Simulation summary

When an H atom (neighbours Zn at 1.67 Å (which has 3 O), Zn at 2.05 Å (4 O), In at 2.15 Å (5 O); nearest O at 2.60 and 2.61 Å) at an O vacancy holding one H (charge 0; as H on metal; the missing O was bonded to 1 In, 1 Ga and 2 Zn; nearest metals Zn at 1.7 Å, Zn at 1.9 Å, Ga at 2.2 Å, In at 2.4 Å and Ga at 3.5 Å) in amorphous In-Ga-Zn-O (In:Ga:Zn = 1:4:1) is calculated with r2SCAN meta-GGA (remark: a learned potential made the glass; this form is never the stable one in HSE06), the s-channel spin population in the atom's projector augmented-wave sphere is 0.001 electrons.
We ran harmonic transition-state theory on optB88-vdW//rev-vdW-DF2 on the reaction PH* → H* + P* on Al-terminated θ-CuAl2(001) (remark: the same calculation in rev-vdW-DF2 missed its lab check on barriers) and found that its log10 of the rate constant of the forward reaction in s⁻¹ at 200 °C is 10.3, its log10 of the rate constant of the forward reaction in s⁻¹ at 300 °C is 10.8, its log10 of the rate constant of the forward reaction in s⁻¹ at 400 °C is 11.1 and its log10 of the reverse rate constant in s⁻¹ at 300 °C, per site at unit coverages is 6.8.
In experiments on Ni2Si (Pnma), the formation enthalpy is -141 kJ/mol (thermochemical value of Oelsen and Samson-Himmelstjerna). When Ni₂Si (Pnma, orthorhombic) is calculated with r2SCAN+rVV10 on rescaled r2SCAN geometries, the formation enthalpy is -0.55 eV/atom.
When gaseous TaFCl (name: chlorofluorotantalum) is calculated with ωB97X-D3(BJ) (remark: a ground state's spin is unsure), the Ta Hirshfeld charge is 0.45 e, the F Hirshfeld charge is -0.24 e, the Cl Hirshfeld charge is -0.20 e, the Hirshfeld N_α − N_β for the Ta atom is 2.96, the Hirshfeld N_α − N_β for the F atom is 0.01 and the Hirshfeld N_α − N_β for the Cl atom is 0.03.
We ran DFT (PBEsol) on the band of the O-H stretch of OH bonded to two Al (the higher in wavenumber of 2 such; 2 modes per cell) at the reacting site before the step O-H* + Hf(MeCp)2Me(OMe) → O-Hf(MeCp)2(OMe)* + CH4 on hydroxylated α-Al₂O₃(0001) surface with 15.3 bridging OH groups per nm² (lateral cell size 1.4 nm²) and found that its mean length of the bonds involved in the stretch is 0.968 Å.
When CHNH₂(ads) → CHNH(ads) + H(ads) on the Ru(0001) surface is calculated with RPBE//rev-vdW-DF2 (remark: not checked against measurements), the ΔE of reaction with adsorbates at infinite separation is -0.37 eV.
When an O atom (neighbours Ga at 1.89 Å (which has 4 O), Zn at 1.99 Å (4 O), In at 2.07 Å (5 O), Zn at 2.29 Å (5 O)) in amorphous In-Ga-Zn-O (In:Ga:Zn = 1:1:2) (quenched sample no. 1, free of defects) is calculated with HSE06 ΔSCF on r2SCAN geometries (remark: not checked against measurements; a learned potential made the glass), the O 1s binding energy relative to the average for oxygen in the defect-free film is 0.20 eV.
When gaseous PdCl2 is calculated with ωB97M(2)//PBE0-D3(BJ) (remark: spin-orbit coupling is treated only roughly), the energy of the broken-symmetry singlet relative to the triplet is 17.8 kJ/mol.
We ran r2SCAN+rVV10//rev-vdW-DF2 on HCOOH* → HCOO* + H* on Mo(110) precovered with 10.7 O/nm² (simulation cell of 1.12 nm² in the surface plane) (remark: the same calculation in rev-vdW-DF2 missed its lab check on clean surfaces' barriers; the layer rearranges into a lower form than its reference; the layer has a lower arrangement that the search missed; counts from the reactant's rearranged layer; the top may be too high, as its layer is in a higher form than the reactant's) and found that its energy barrier for the surface reaction from the adsorbed initial state is 1.08 eV and its E_TS − E(separately adsorbed products) is 2.25 eV.
When Gd on C's site in 3C-SiC (F-43m) is calculated with r2SCAN with HSE06 band edges (remark: a lower state may be missing; this method missed its lab check), the lowest stable charge state is 0.00 e.
We ran HSE06 (relaxed in HSE06) on one N atom replacing one O atom in a-InGaZnO₄ cooled at a rate of 270 K ps⁻¹ (O site originally coordinated by Ga (1.88 Å), two In (2.08 and 2.36 Å) and Zn (2.28 Å)) (remark: a learned potential made the glass; not checked against measurements, and a related check on crystals missed; one site in one model) and found that its (0/-) level's depth below the conduction band minimum is 1.17 eV and its (0/-) level relative to the valence band maximum is 1.49 eV.
We ran PBE0-D3(BJ)//ωB97X-D3(BJ) on the gas-phase dissociative electron attachment e⁻ + AsH2(tBu) → AsH(tBu)⁻ + H (remark: not checked against measurements) and found that its thermochemical onset at 0 K is 2.00 eV.
We ran RPBE on rescaled rev-vdW-DF2 geometries on substitutional Hf at a top-layer Si site of the Si-terminated tetragonal MoSi₂(112) surface (remark: the same calculation in rev-vdW-DF2 missed its lab check on pure metals) and found that its substitution energy of Hf for Si relative to bulk Hf and bulk Si is -0.04 eV and its solute segregation energy (zero at the corresponding site 4.4 Å deep, negative where this site is more stable) is -1.21 eV.
When the gas-phase protolysis Pt(MeCp)(CH3)3 + HI → Pt(CH3)3I + MeCpH (MeCpH: 1-methylcyclopentadiene) is calculated with ωB97X-D3(BJ), the length of the new platinum–iodine bond in the first reaction product is 2.60 Å, the Mayer bond order (MBO) of the newly formed Pt–I bond in the first product is 0.80, the Hirshfeld atomic charge of platinum in product 1 is 0.46 e, the length of the new hydrogen–carbon bond in the second reaction product is 1.11 Å and the Mayer bond order of the new H-C bond in the second product is 0.92.
When SiBr₂N(CH₃)₂* → SiBrN(CH₃)₂* + Br* on the Si-terminated Mo₃Si(110) surface is calculated with harmonic transition-state theory on rev-vdW-DF2 (remark: this method missed its lab check on barriers; no saddle was found on the path), the log10 of the rate constant of the forward reaction in s⁻¹ at 200 °C is 12.5, the log10 of the rate constant of the forward reaction in s⁻¹ at 300 °C is 13.0, the log10 of the rate constant of the forward reaction in s⁻¹ at 400 °C is 13.1 and the log10 of the reverse rate constant in s⁻¹ at 300 °C, per site at unit coverages is 11.7.
When the gas-phase reaction HfCl3(NCO) → HfCl3 + NCO is calculated with CCSD(T)//PBE0-D3(BJ) (remark: not checked against measurements), the bond dissociation enthalpy at 298 K is 519.6 kJ/mol.
We ran harmonic transition-state theory on optB88-vdW//rev-vdW-DF2 on the elementary step N(CH₃)₂* + NH₃* → HN(CH₃)₂* + NH₂* on Hf/N-terminated HfN(100) (remark: the same calculation in rev-vdW-DF2 missed its lab check on barriers; the program warned about an electronic state; a lower minimum lies just before the saddle) and found that its log10(k_f/s⁻¹) at 200 °C, per site at unit coverages is 10.1, its log10(k_f/s⁻¹) at 300 °C, per site at unit coverages is 10.2 and its log10(k_f/s⁻¹) at 400 °C, per site at unit coverages is 10.3.
We ran B3LYP-D4/C-PCM with no outer waters on [Sn(C₂O₄)(H₂O)₂] in aqueous solution (distorted seesaw, singlet, ligand bound by 2 carboxyl O; ligand, in any protonation state: oxalate) and found that its maximum harmonic vibrational wavenumber is 3821 cm^-1.
When cation-codoped polar orthorhombic ZrO₂ containing La (6.25% of cation sites) and Ta (6.25% of cation sites) (unstressed, one Zr₂₈La₂Ta₂O₆₄ SQS, +P to −P along the lowest unconstrained path located, 32 f.u. switched) is calculated with HSE06 on r2SCAN+rVV10 geometries (remark: not checked against measurements; its saddle is one of uniform reversal), the ferroelectric switching barrier is 21.8 meV per formula unit.
We ran HSE06 on r2SCAN geometries on interstitial tantalum atom at a 30° Shockley partial dislocation in Si (Fd-3m, cubic) (Burgers vector 1/6⟨112⟩, line along ⟨110⟩, glide plane (111), core structure: glide set, with its core atoms paired along the line, one defect per 15.4 Å of line) (remark: not checked against measurements) and found that its equilibrium charge state q at the dislocation core for E_F = E_VBM + E_g/2 is 1 e, its equilibrium charge state q in the bulk for E_F = E_VBM + E_g/2 is 0.00 e, its Fermi level above the bulk VBM at which the defect at the core changes between charge states +1 and 0 is 0.63 eV, its Fermi level above the bulk VBM at which the defect at the core changes between charge states 0 and -1 is 1.06 eV, its (+2/+1) transition level above the bulk valence band maximum for the defect in bulk material is 0.38 eV and its (+1/0) transition level above the bulk valence band maximum for the defect in bulk material is 0.55 eV.
When the N(CH₃)₂* adlayer on Si-terminated ZrSi₂(021) (cell axes c < a < b) (simulation cell of 0.92 nm² in the surface plane) is calculated with rev-vdW-DF2, the φ (coverage 1.1 nm⁻²) is 4.26 eV, the mean Bader charge per adsorbate at 1.1 per nm² is -0.77 e, the φ (coverage 2.2 nm⁻²) is 3.77 eV, the mean Bader charge per adsorbate at 2.2 per nm² is -0.77 e, the φ (coverage 3.3 nm⁻²) is 3.54 eV and the mean Bader charge per adsorbate at 3.3 per nm² is -0.76 e.
We ran r2SCAN + transition-state theory with r2SCAN vibrations on an Al interstitial in Al₃Pd₂ (P-3m1, trigonal) (remark: this method missed its lab check on diffusion in compounds) and found that its log10 of the defect diffusion coefficient along the c axis in cm²/s at 300 °C is -7.2.
When an N atom (in C6H16NSi; bonded to 2 C and Si) of reacted SiH3(NiPr2) (split into C6H16NSi (on O) and H (on Hf)) on bare monoclinic HfO2(-111) (coverage 0.76 per nm²) is calculated with r2SCAN ΔSCF on r2SCAN+rVV10 geometries (remark: not checked against measurements; other products may be lower), the N 1s core-level shift with respect to gaseous SiH₃(NiPr₂) (its N bound to 2 C and Si) is -0.03 eV, the initial-state part of the N 1s shift (relative to N bonded to 2 C and Si in gaseous SiH3(NiPr2)) is 1.18 eV and the final-state (screening) part of the N 1s shift (relative to N bonded to 2 C and Si in gaseous SiH3(NiPr2)) is -1.21 eV.
We ran r2SCAN meta-GGA on the Σ57 (871)[-111] symmetric tilt grain boundary in fcc Cu (remark: a lower structure may exist; may depend on the cell's size) and found that its largest interstitial site radius, taken to the nearest atomic centre rather than the atom's surface is 1.93 Å.
When an O atom (neighbours Ga at 1.89 Å (which has 3 O), Ga at 1.89 Å (4 O), Ga at 1.89 Å (3 O); 2.65 Å from the defect) at an O vacancy holding one H (charge 0; as H on metal; the missing O was bonded to 2 Ga and 1 Zn; nearest metals Zn at 1.9 Å, Ga at 2.0 Å, Ga at 2.5 Å, Ga at 2.7 Å and Ga at 3.2 Å) in amorphous Ga-Zn-O with Ga:Zn = 2:1 is calculated with r2SCAN meta-GGA (remark: a learned potential made the glass; this form is never the stable one in HSE06), the s-channel spin population in the atom's projector augmented-wave sphere is 0.008 electrons and the p contribution to the atom's net spin in its projector augmented-wave (PAW) sphere is 0.083 electrons.
When substitutional Te on the O site in monoclinic O₂Zr (P2₁/c, monoclinic) (O site with 4 Zr ligands, mean bond length 2.21 Å, net spin moment 0 μB when the charge is +4 and 1 μB when it is +3) is calculated with DD-r2SCAN (remark: it has rearranged away from the named sites; one charge is never the lowest (negative U); an unsure charge correction; such values missed their lab check), the vertical transition energy for radiative electron capture, initial charge state +4 is 1.27 eV and the optical ionization energy (vertical) for electron detrapping from charge +3 is 4.22 eV.
When the gas-phase reaction Mg(acac)2(CO) → Mg(acac)2 + CO (acac: acetylacetonato) is calculated with ωB97M-V//PBE0-D3(BJ) (remark: not checked against measurements; a ligand is only loosely held), the bond dissociation enthalpy at 298 K is 9.4 kJ/mol, the G(products) − G(reactants) at 298 K and 1 bar is -23 kJ/mol, the G(products) − G(reactants) at 500 K and 1 bar is -48 kJ/mol and the G(products) − G(reactants) at 700 K and 1 bar is -73 kJ/mol.
We ran r2SCAN+rVV10 on one Sr atom on free-standing monolayer h-BN with a 21.8° tilt boundary of pentagons and heptagons, with B-B bonds (at the transition state for passing through) and found that its sheet deformation energy is 9.76 eV.
When the elementary step HF(ads) → F(ads) + H(ads) on the Si-terminated (011) surface of MnP-type RhSi (axes b < a < c) is calculated with harmonic transition-state theory on RPBE//rev-vdW-DF2, the log10 of the rate constant of the forward reaction in s⁻¹ at 200 °C is 9.5, the log10 of the rate constant of the forward reaction in s⁻¹ at 300 °C is 9.8, the log10 of the rate constant of the forward reaction in s⁻¹ at 400 °C is 10.1, the log10 of the reverse rate constant in s⁻¹ at 300 °C, per site at unit coverages is -2.1 and the log10 of the reaction probability per incident gas molecule at 300 °C is -3.1.
When a Zn atom (neighbours O at 2.00, 2.01 and 2.02 Å; H at 1.66 Å; nearest metal Ga at 3.06 Å; 1.66 Å from the defect) at an O vacancy holding one H (charge +1; as H on metal; the missing O was bonded to 3 In and 1 Zn; nearest metals Zn at 1.8 Å, In at 2.1 Å, In at 2.5 Å, In at 2.6 Å and Zn at 3.6 Å) in amorphous In-Ga-Zn-O (In:Ga:Zn = 3:1:2) is calculated with r2SCAN meta-GGA (remark: not checked against measurements; a learned potential made the glass; without the cell's charged background, about 0.2 eV higher per unit of positive charge; with the core hole its sign may differ), the initial-state contribution to the Zn 1s binding energy shift from the average over Zn atoms in the defect-free film is 0.48 eV and the initial-state chemical shift of the Zn 1s XPS binding energy from the same atom's defect-free value is 0.65 eV.
When the gas-phase reaction InH2Et → InHEt + H is calculated with a collision-limit estimate on CCSD(T)//PBE0-D3(BJ) (remark: not checked against measurements), the log10(k∞,max/s⁻¹) at 200 °C is -16.3, the log10(k∞,max/s⁻¹) at 300 °C is -10.5 and the log10(k∞,max/s⁻¹) at 400 °C is -6.5.
We ran r2SCAN+rVV10 on tetragonal (P42/nmc) ZrO2 with Ti on 6.25% of the cation sites (clamped to the polar phase's (001) plane at -2% biaxial strain, in its own lowest orientation, one quasi-random Zr30Ti2O64 cell) and found that its effective coordination number of Ti is 4.2, its average bond length of Ti is 1.881 Å, its effective coordination number of Zr is 6.5, its average bond length of Zr is 2.137 Å, its effective coordination number of O is 3.1 and its average bond length of O is 2.118 Å.